Computed values

Crystal & Symmetry & System & Theory & Remark & Result & experimental value \\
\hline
Ta$_{2}$NbN$_{3}$ & P$\bar{6}$2m & substitutional W on the Nb site, sublattice concentration 1/6 & DFT (PBEsol) & - & density of states within about 0.4 eV of the Fermi level 0.156 states/eV per atom & - \\
zincblende CuCl & F$\bar{4}$3m & - & DFT-LDA & - & shear modulus (Hill average) 8.91 GPa; Young's modulus (Hill average) 25.67 GPa; elastic constant C11 77.55 GPa; elastic constant C12 67.73 GPa; elastic constant C44 13.28 GPa; Poisson's ratio (Hill average) 0.440 & shear modulus 8.9 GPa, Young's modulus 24.8 GPa, C11 45.4 GPa (sphalerite), C12 36.3 GPa (single crystal, 300 K), C44 13.6 GPa (cubic, single crystal, 298 K), Poisson's ratio 0.396 (zincblende, Hill average from single-crystal stiffnesses, ultrasonic pulse) \\
Sb2STe2 & R3m & sheet, 1 layer & PBE+D3 & doubtful & electron affinity 3.94 eV & - \\
CdTe & - & substitutional Mn on the Cd site, sublattice concentration 1/16 & DFT (PBEsol) & - & lattice constant a 6.477 Å; mean distance from the doped site to its 4 nearest neighbours 2.687 Å; change in volume per atom -0.892 % & - \\
Ti$_{3}$CN$_{2}$ & P2$_{1}$/m & substitutional B on the N site (site 1 of 2), dopant: B, 25% & DFT (PBEsol) & - & density of states within about 0.4 eV of the Fermi level 0.296 states/eV per atom & - \\
C15 LuFe$_{2}$ & - & substitutional Mn on the Fe site, sublattice concentration 1/16 & PET-OMat-S (machine-learned potential) & - & substitution energy 0.23 eV & - \\
ScAuGe & P6$_{3}$mc & (11$\bar{2}$0) surface, d$_{slab}$ = 4.4 Å & DFT (PBE) & - & surface energy 1.13 J/m2 & - \\
TiMoSe$_{4}$ & P$\bar{6}$m2 & substitutional Ta on the Mo site, sublattice concentration 1/4 & optB88-vdW & - & density of states within about 0.4 eV of the Fermi level 0.443 states/eV per atom & - \\